{"compound": "ZnHfN2", "space_group": "P3m1, trigonal", "method": "B1WC", "computed smallest direct gap [eV]": 3.852}
{"compound": "γ′-GaSe", "system": "at a pressure of 2 GPa", "method": "HSE06+D3", "computed smallest direct gap [eV]": 1.726, "lab value": "GaSe (2H epsilon layered hexagonal, P-6m2) at ambient pressure: smallest direct gap 2.02 eV (300 K, optical absorption)"}
{"compound": "CsScTe2", "space_group": "P63/mmc, hexagonal", "method": "DD-r²SCANH", "computed smallest direct gap [eV]": 2.431}
{"compound": "full-Heusler NbFe2Al", "space_group": "Fm-3m", "system": "-1% biaxial strain in the (110) plane", "method": "OFR2", "computed smallest direct gap [eV]": 0.309}
{"compound": "orthorhombic SrZrO3", "space_group": "Pnma, orthorhombic", "method": "HSE06", "computed smallest direct gap [eV]": 5.361}
{"compound": "B2AsSb", "space_group": "P-4m2, tetragonal", "method": "PBEsol+D3", "computed smallest direct gap [eV]": 1.007}
{"compound": "InGaO3 II", "system": "under uniaxial strain of -2.25% in the [11-20] direction", "method": "HSE06", "computed smallest direct gap [eV]": 3.576, "lab value": "unstrained InGaO3 (β-Ga2O3 type, C2/m): band gap 3.3 eV (approximate)"}
{"compound": "Sb2Se3", "space_group": "P-3m1, trigonal", "method": "B3LYP", "computed smallest direct gap [eV]": 1.103, "lab value": "Sb2Se3 (phase not stated): smallest direct gap 1.17 eV (polycrystal, stoichiometric)"}
{"compound": "PbZn3Hg2S5Se", "space_group": "Cm, monoclinic", "method": "B1WC", "computed smallest direct gap [eV]": 1.713}
{"compound": "B2CSe", "space_group": "I-42d, tetragonal", "method": "LDA", "computed smallest direct gap [eV]": 0.578}
{"compound": "RbNaZn2As2", "space_group": "P-3m1", "method": "vdW-DF", "computed smallest direct gap [eV]": 0.422}
{"compound": "Zn2HfO4", "space_group": "C2/m, monoclinic", "method": "DD-RSH-CAM", "computed smallest direct gap [eV]": 5.986}
{"compound": "S", "space_group": "Cmme, orthorhombic", "system": "at a pressure of 4 GPa", "method": "HSE06+D3", "computed smallest direct gap [eV]": 1.288}
{"compound": "RbLiSnCl6", "space_group": "P312, trigonal", "system": "biaxial ε∥ = +0.8%, (0001) plane", "method": "DD-r²SCANH", "computed smallest direct gap [eV]": 6.763}
{"compound": "Li2MgTiSe4", "space_group": "P2/m", "method": "HSE06", "computed smallest direct gap [eV]": 0.690, "hole mass (harmonic mean over directions) [m_e]": 0.354}
{"compound": "ScAuGe", "space_group": "F-43m, cubic", "system": "under uniaxial strain of +0.8% in the [111] direction", "method": "evGW0@r²SCAN", "computed smallest direct gap [eV]": 0.942}
{"compound": "Ga5P2As3", "space_group": "I-4m2, tetragonal", "method": "PBE0", "computed smallest direct gap [eV]": 2.400, "lab value": "GaAs0.6P0.4 (alloy, F-43m): band gap 1.91 eV (300 K)"}
{"compound": "Sn2HfS2Se4", "space_group": "P3m1, trigonal", "method": "optB88-vdW", "computed smallest direct gap [eV]": 0.869}
{"compound": "Hg4Zn2S3Se3", "space_group": "P3m1", "system": "-0.75% biaxial strain in the (0001) plane", "method": "HSE06", "computed smallest direct gap [eV]": 0.418, "energy relative to the unstrained cell [meV/atom]": 0.897, "mean in-plane stress, positive in tension [GPa]": -0.748}
{"compound": "Cs2AgAuTiS4", "space_group": "C222", "system": "at 1 GPa", "method": "PBEsol", "computed smallest direct gap [eV]": 1.769}
{"compound": "BaCu2HfTe4", "space_group": "I222, orthorhombic", "method": "r2SCAN", "computed smallest direct gap [eV]": 1.402}
{"compound": "Hg2Mg4SeTe5", "space_group": "P3m1, trigonal", "system": "under uniaxial strain of +0.8% in the [11-20] direction", "method": "GW (G0W0@r²SCAN)", "computed smallest direct gap [eV]": 0.770}
{"compound": "SrTe", "space_group": "P63/mmc", "system": "-1.2% uniaxial strain along [11-20]", "method": "HSE06", "computed smallest direct gap [eV]": 2.831, "lab value": "unstrained SrTe (Fm-3m): smallest direct gap 3.6 eV (optical spectroscopy)"}
{"compound": "BaCa3S4", "space_group": "P4/mmm, tetragonal", "system": "at a pressure of 2 GPa", "method": "PBEsol", "computed smallest direct gap [eV]": 1.858}